r²SCAN predicts that tetragonal ordered Ag<sub>2</sub>Te<sub>0.5</sub>S<sub>2.5</sub> (space group I4/m) (under 5 GPa) has a volume of 18.3 Å³ per atom.

GGA-PBEsol predicts that Hg2Cd3Se4Te (space group Imm2) has a volume of 29.7 Å³ per atom.

GGA-PBEsol gives tetragonal WTi<sub>8</sub> (space group I4/mmm) a volume of 16.4 Å³ per atom.

r2SCAN+D3(BJ) gives ScSeCl (space group Pmmn) a volume of 24.6 Å³ per atom.

GGA-PBEsol predicts that tetragonal LaFeGa<sub>5</sub> (space group P4/mmm) (remark: not the ground state; doubtful) has a volume of 18.2 Å³ per atom.

GGA-PBEsol gives orthorhombic Sr<sub>2</sub>CdAsSb (space group Cmc2<sub>1</sub>) a volume of 30.4 Å³ per atom.

SevenNet-0 (machine-learned potential) gives monoclinic silicon(IV) selenide (space group C2) a volume of 33.5 Å³ per atom. Experimentally, SiSe2 (Ibam) has a volume of 28.25 Å³/atom (diffraction).

r2SCAN+D3(BJ) gives β-acetonitrile (ethanenitrile) (space group Cmc2<sub>1</sub>) (uniaxial strain ∥ [010]: +4.5%) a volume of 9.7 Å³ per atom. When unstrained C2H3N (Cmc21) is measured, the volume is 10.74 Å³/atom (206 K, diffraction).

OFR2 predicts that tetragonal Sr<sub>2</sub>Pd<sub>4</sub>ZnGe<sub>3</sub> (space group P-4m2) has a volume of 19.3 Å³ per atom.

GGA-PBEsol predicts that cubic Nb<sub>2</sub>MoAl (space group Pm-3m) has a volume of 16.5 Å³ per atom.

GGA-PBEsol gives MnGe7SeTe7 (space group Cm) a volume of 25.0 Å³ per atom.

PET-MAD-S 1.6 (machine-learned potential) gives rhombohedral Pb<sub>2</sub>Zn<sub>5</sub>S<sub>4</sub>Se<sub>3</sub> (space group R3m) a volume of 24.5 Å³ per atom.

GGA-PBEsol gives orthorhombic NaAuS<sub>2</sub> (space group Cmcm) a volume of 25.6 Å³ per atom.

WC predicts that monoclinic PbSnSTe (space group P2<sub>1</sub>/m) has a volume of 28.7 Å³ per atom.

GGA-PBEsol predicts that monoclinic Cs<sub>2</sub>PtIClBr<sub>2</sub> (space group Pm) has a volume of 40.7 Å³ per atom.

AM05 predicts that hexagonal Mg<sub>2</sub>CdBN<sub>3</sub> (space group P6<sub>3</sub>/mmc) has a volume of 13.9 Å³ per atom.